Simulation summary

Task: estimate the MACE-MPA-0 (machine-learned potential) result for PdCo₃Fe (P1̄) (uniaxial strain ε = +0.5% along [010]).
Answer: V/N 12.2 Å³/atom

Q: What does HSE06 give for Cu₃MoTe₄ (P4̄3m) (remark: doubtful: the cells may be in different spin or electronic states, so their differences needn't come from the stated change)?
A: The elastic tensor component C11 is 7.04 GPa and the elastic tensor component C12 is 29.40 GPa.

Q: What does AM05 give for Ni₅Pd₂Fe (I4/mmm) (P = 1.5 GPa)?
A: The density of states within about 0.2 eV of the Fermi energy is 0.932 states/eV per atom, the spin polarization P close to the Fermi level is -58.74 % and the highest spin moment of any atom is 2.829 μ_B.

Q: What does rVV10 give for C₂H₆Hg₂O₆S₂ (C2/c) (P = 3 GPa) (remark: doubtful)?
A: The directional harmonic mean hole mass ⟨1/m_h*⟩⁻¹ is 2.002 mₑ.

Task: estimate the AM05 result for Ba5SnS6 (C2/m) (remark: doubtful: it includes the strain energy of another functional's geometry).
Answer: ΔE_f -1.91 eV/atom

Task: estimate the HSE06 result for Al₅InAs₃P₃ (P3m1).
Answer: computed band gap 1.31 eV

Task: estimate the HSEsol result for HfCrF₆ (I4/mmm) (spin polarization neglected) (remark: doubtful: it includes the strain energy of another functional's geometry).
Answer: total energy with respect to the ferromagnetically initialized calculation 3163 meV per Cr atom

Q: What does PBEsol give for Ga₆InN₇ (R3m)?
A: The directional harmonic mean hole mass ⟨1/m_h*⟩⁻¹ is 0.505 mₑ.

Task: estimate the r2SCAN result for MnBaO₂ (P3₁21).
Answer: highest spin moment of any atom 4.269 μ_B

Task: estimate the HSE06 result for Ge6SSe4Te (Cm).
Answer: shortest bond length from S to its first coordination sphere 2.501 angstrom and d_max from S to its first coordination shell 3.240 angstrom

Q: What does GW (G0W0 from HSE06) give for C₄H₁₂Br₄FeAs (F4̄3m) (P = 1 GPa)?
A: The computed band gap is 5.00 eV.

Q: What does r2SCAN give for ordered PbS₀.₇₅Te₀.₂₅ (C2/m)?
A: The mean bond length between the Pb site and its 6 nearest neighbours is 3.060 angstrom.

Q: What does GW (G0W0 from r²SCAN) give for chalcopyrite-type zinc silicon phosphide?
A: The computed lowest direct band-gap energy E_dir is 2.057 eV.
Experimentally, it has a smallest direct gap of 2.96 eV (300 K, electroreflectance).

Q: What does r2SCAN give for silver gallium telluride (P4̄m2)?
A: The median optical transition energy E_med is 3.439 eV.

Task: estimate the HISS result for InAg₆Sb (I4/mmm).
Answer: V/N 19.5 Å³/atom

Task: estimate the HSE06 result for CaSrSTe (R3m).
Answer: θ_D^el 284.7 K

Task: estimate the MACE-MPA-0 (machine-learned potential) result for Cd3Zn2Se3Te2 (R3m) (remark: without LO-TO splitting).
Answer: highest Γ-point phonon frequency 151 1/cm

Task: estimate the B1WC result for Be2Zn2STe3 (Pmm2) (at 2 GPa).
Answer: absorption edge at α = 10 μm⁻¹ 3.712 eV, reflectance (589 nm) 21.86 %, refractive index at 589 nm 2.756, extinction coefficient at 589 nm 0.000, refractive index at 193 nm 2.247 and extinction coefficient at 193 nm 2.824

Q: What does PBEsol+SOC give for Fe₅Si (P3̄m1)?
A: The magnetic moment per atom is 1.57 μB/atom.

Q: What does OFR2 give for Al₄Pd₅Mg (P4/mmm) (biaxial ε_∥ = -3%, (100) plane)?
A: The density of states within about 0.2 eV of the Fermi energy is 0.344 states/eV per atom and the mean in-plane stress σ_∥ (positive = tensile) is -3.464 GPa.

Task: estimate the MACE-MPA-0 (machine-learned potential) result for CuCo₃WTa (R3m).
Answer: ΔE_f 0.01 eV/atom

Task: estimate the PET-OMat-S (machine-learned potential) result for Rb2FeF5 (P4/mmm).
Answer: V/N 20.3 Å³/atom
Measurements on Rb2FeF5 (Pnma) find a volume of 16.48 Å³/atom (diffraction).

Task: estimate the GAM result for ordered Mg₀.₂₅Hg₀.₇₅S (R3m) (biaxial ε_∥ = +3%, (112̄0) plane).
Answer: computed lowest direct band-gap energy E_dir 0.165 eV

Q: What does r2SCAN give for Al₂PtCo₃Cu₂ (Pmmm)?
A: The ρ_calc is 9.347 g/cm^3, the mean NN distance is 2.491 angstrom, the unit-cell parameter a is 3.706 angstrom, the cell parameter along the b axis is 3.850 angstrom, the cell parameter along the c axis is 6.883 angstrom and the mean bond length between the Cu site and its 12 nearest neighbours is 2.595 angstrom.

Q: What does PBEsol give for silver thiogallate (P3m1) (uniaxial strain ε = +3% along [112̄0])?
A: The V/N is 18.6 Å³/atom.
In the lab, unstrained AgGaS2 (I-42d) shows a volume of 21.30 Å³/atom (diffraction).

Task: estimate the PBEsol+DMFT result for CrGa₂TeO₈ (Cmmm) (in the unit cell of In₂CrTeO₈).
Answer: largest persistent d-electron local moment in the paramagnet 2.123 μ_B and largest equal-time local magnetic moment of any d shell 2.445 μ_B

Task: estimate the PBEsol result for Zn2AlNS2 (Cmc21).
Answer: CBM effective mass 0.21 mₑ

Q: What does SCAN give for VNi3Si2 (P-6m2)?
A: The density of states within about 0.2 eV of the Fermi energy is 0.692 states/eV per atom.

Task: estimate the rVV10 result for C₉H₃BCl₄F₂N₂ (P1̄) (P = 3 GPa) (remark: doubtful).
Answer: directional harmonic mean hole mass ⟨1/m_h*⟩⁻¹ 2.068 mₑ

Q: What does rVV10 give for hexagonal Sb2Te (P-3m1) (+3% shear strain between [11-20] and [1-100])?
A: The density of states within about 0.2 eV of the Fermi energy is 0.073 states/eV per atom, the E_strained − E_unstrained is 2.503 meV atom⁻¹ and the shear component of the stress tensor is 0.751 GPa.

Task: estimate the PBEsol result for ZnCd₂Mg₃Se₆ (P3m1).
Answer: directional harmonic mean hole mass ⟨1/m_h*⟩⁻¹ 0.380 mₑ, VRH shear modulus G 15.53 GPa, Hill-averaged Young's modulus 42.31 GPa, elastic tensor component C11 72.69 GPa and elastic tensor component C12 42.67 GPa

Q: What does PBEsol give for Sc2YAlN4 (P4mm)?
A: The lowest zone-center optical phonon frequency (negative if imaginary) is -179.5 1/cm.